Simulation summary

## triclinic ZnAl₂Se₃S (space group P1)
r²SCAN results
average volume per atom: 23.4 Å³ per atom

## hexagonal Ti₄GeN₃ (space group P6₃/mmc)
r²SCAN results
average volume per atom: 11.1 Å³ per atom

## monoclinic GePN₃ (space group P2₁)
r²SCAN results
average volume per atom: 11.9 Å³ per atom

## monoclinic Ca₉In₃O₂ (space group C2/m)
r²SCAN results
average volume per atom: 25.8 Å³ per atom

## monoclinic Li₂AlO(BO₃) (space group P2₁/c)
r²SCAN results
average volume per atom: 10.1 Å³ per atom
observed: volume = 10.18 Å³/atom (293 K, diffraction)

## Ba4Cu3ScO9 (space group Pm-3n)
r²SCAN results
average volume per atom: 14.7 Å³ per atom

## tetragonal BaNdMn₂O₅ (space group P4/mmm)
r²SCAN results
average volume per atom: 13.3 Å³ per atom

## tetragonal Na₃PaF₈ (sodium octafluoroprotactinate(V)) (space group I4/mmm)
r²SCAN results
average volume per atom: 13.2 Å³ per atom
observed: volume = 13.38 Å³/atom (100 K, diffraction)

## BiScUO6 (space group P-31c)
r²SCAN results
average volume per atom: 14.5 Å³ per atom

## orthorhombic Ba₃CaO₄ (space group Amm2)
r²SCAN results
average volume per atom: 20.1 Å³ per atom

## orthorhombic Li₄TiO₄ (lithium orthotitanate) (space group Cmcm)
r²SCAN results
average volume per atom: 9.9 Å³ per atom

## Ag2ZnO4 (space group I41/a)
r²SCAN results
average volume per atom: 11.6 Å³ per atom

## rhombohedral CoGe(BO₃)₂ (space group R-3)
r2SCAN+U results
average volume per atom: 8.8 Å³ per atom

## trigonal LaFeTeO₆ (space group P-31c)
r2SCAN+U results
average volume per atom: 13.6 Å³ per atom

## rhombohedral La₂CoFeO₆ (space group R-3)
r2SCAN+U results
average volume per atom: 11.6 Å³ per atom

## delafossite palladium cobaltate
r2SCAN+U results
average volume per atom: 10.3 Å³ per atom

## orthorhombic CuSeO₄ (copper selenate) (space group Pnma)
r²SCAN results
average volume per atom: 12.4 Å³ per atom

## triclinic TeSe₃O (space group P1)
r2SCAN+rVV10 results
average volume per atom: 25.6 Å³ per atom

## trigonal LiMgAlH₆ (space group P321)
r²SCAN results
average volume per atom: 8.8 Å³ per atom

## tetragonal CaHBr (calcium hydride bromide) (space group P4/nmm)
r2SCAN+rVV10 results
average volume per atom: 19.3 Å³ per atom
observed: volume = 19.62 Å³/atom (diffraction)

## CdAl2Cl8 (space group Pc)
r2SCAN+rVV10 results
average volume per atom: 26.2 Å³ per atom

## cubic CaCu₃Ga₂Sb₂O₁₂ (space group Pn-3)
r²SCAN results
average volume per atom: 10.4 Å³ per atom

## trigonal K₃NaP₂O₆F₂ (space group P-3m1)
r²SCAN results
average volume per atom: 14.9 Å³ per atom
observed: volume = 15.14 Å³/atom (diffraction)

## monoclinic Na₃BiO₄ (space group P2/c)
r²SCAN results
average volume per atom: 12.9 Å³ per atom
observed: volume = 13.08 Å³/atom (diffraction)

## orthorhombic HgSnS (space group Cmcm)
r2SCAN+rVV10 results
average volume per atom: 26.2 Å³ per atom

## 6H-strontium manganite
r2SCAN+U results
average volume per atom: 11.4 Å³ per atom

## tetragonal BiIn₂Te₄ (space group P4/nnc)
r2SCAN+rVV10 results
average volume per atom: 36.1 Å³ per atom

## double perovskite strontium magnesium tungstate (space group I4/m)
r²SCAN results
average volume per atom: 12.4 Å³ per atom

## ThPS (space group P4/nmm)
r²SCAN results
average volume per atom: 21.6 Å³ per atom

## triclinic CsZnBP₂O₈ (space group P-1)
r²SCAN results
average volume per atom: 14.4 Å³ per atom
observed: volume = 14.38 Å³/atom (diffraction)

## U2OsC2 (space group I4/mmm)
r²SCAN results
average volume per atom: 15.1 Å³ per atom

## monoclinic Na₂PdO₃ (space group C2/m)
r²SCAN results
average volume per atom: 11.0 Å³ per atom